Within DFT-HSE06, K₂GeTe₄ (space group P2₁/c) is found to have a volume of 39.5 Å³/atom. Experiment gives K2GeTe4 (P21/c) a volume of 37.42 Å³/atom (diffraction).
CdSc₂S₄ (space group Fd-3m) was studied in DFT-r2SCAN, where its volume equals 22.3 Å³/atom.
Y2GaAs (space group Cmcm) was studied in DFT-r2SCAN, where its volume equals 24.5 Å³/atom.
Within DFT-r2SCAN, K₂Zn₃O₄ (space group C2/c) is found to have a volume of 14.5 Å³/atom.